DFT results

1. Zr2AgGa3 (R-3m, #166): r2SCAN meta-GGA formation energy -0.5 eV per atom
2. Ge2Bi2S2Te3 (R3m, #160), -1.6% (0001) biaxial strain: rev-vdW-DF2 hole mass (harmonic mean over directions) 0.407 m_e, energy relative to the unstrained cell 3.710 meV/atom, mean in-plane stress, positive in tension -1.290 GPa
3. CoMn2NbO6 (P1, #1): CHGNet 0.3.0 (machine-learned potential) (remark: without LO-TO splitting) highest zone-center phonon 618 cm⁻¹
4. Cs2Rb2Mg4Sb3As (I4mm, #107): HISS (remark: without LO-TO splitting) highest zone-center phonon 283 cm⁻¹
5. Lu3Sc3P2As3Sb (Cm, #8): rev-vdW-DF2 density of states within about 0.4 eV of the Fermi level 0.150 states/eV per atom
6. ScSiSe3 (P-31m, #162), in the unit cell of ScSiTe3: DFT-LDA elastic constant C11 64.39 GPa, elastic constant C12 7.60 GPa, elastic constant C13 -4.77 GPa, elastic constant C33 -3.31 GPa, elastic constant C44 3.54 GPa
7. BiCrI6 (C2, #5): rVV10 volume 39 Å³ per atom
8. FePt3Ni8 (P2/m, #10), +3% (100) biaxial strain: BEEF-vdW theoretical band gap 0.0 eV
9. HfMoN2 (P-6m2, #187), -0.75% (10-10) biaxial strain: DFT (PBEsol) volume 11 Å³ per atom
10. Na2Pt3O4 (Immm, #71): MACE-MPA-0 (machine-learned potential) (remark: without LO-TO splitting) highest zone-center phonon 470 cm⁻¹
11. CoPt2Pd (P4/mmm, #123), +−+− spin arrangement: OFR2 largest spin moment on one atom 1.796 μB
12. NbTiIr6 (P-6m2): LAK formation energy -0.7 eV per atom
13. In2S3 (Cc): PBEsol+D3 hole mass (harmonic mean over directions) 1.034 m_e
14. Co2Rh2NiAg (Amm2, #38): BEEF-vdW (remark: doubtful: it includes the strain energy of another functional's geometry) formation energy 0.2 eV per atom
15. In2SeS (P-6m2, #187), -1% (0001) biaxial strain: r2SCAN+D4 hole mass (harmonic mean over directions) 0.324 m_e, energy relative to the unstrained cell 2.022 meV/atom, mean in-plane stress, positive in tension -0.985 GPa
16. Pd5PbGe (P4/mmm): DFT-LDA density of states within about 0.2 eV of the Fermi level 0.136 states/eV per atom
17. Ga2BAs3 (Cmc21): HSE06 hybrid DFT theoretical smallest direct gap 1.074 eV
18. MnCo6 (C2/m, #12): HISS density of states within about 0.2 eV of the Fermi level 0.196 states/eV per atom, spin polarisation near the Fermi level 3.43 %, largest spin moment on one atom 3.723 μB
19. UCoGa5 (P4/mmm): PET-MAD-S 1.6 (machine-learned potential) volume 17 Å³ per atom; vs experiment: volume 17.24 Å³/atom (diffraction)
20. Ga2CO (R-3m), on the lattice of Al2CO: r2SCAN meta-GGA mean distance to the nearest neighbour 1.951 Å, mean distance from the Ga site to its first shell of neighbours 2.021 Å
21. CaCo2O3 (Cmmm, #65): r2SCAN+rVV10 magnetic moment 0.6 μB per atom
22. Ti3WRu3Co (P4mm, #99): DFT (PBEsol) density of states within about 0.2 eV of the Fermi level 0.593 states/eV per atom, spin polarisation near the Fermi level -7.84 %, shear modulus (Hill average) 92.37 GPa, Young's modulus (Hill average) 244.9 GPa, elastic constant C11 360.5 GPa, elastic constant C12 117.6 GPa
23. MnAgIn2Te4 (I-42m), -3% biaxial strain in the (001) plane: DFT-LDA magnetic moment 0.5 μB per atom
24. VSCl (C2/m, #12), -1.6% axial strain in the [010] direction: rev-vdW-DF2 energy relative to the unstrained cell 2.006 meV/atom, uniaxial stress, positive in tension -1.760 GPa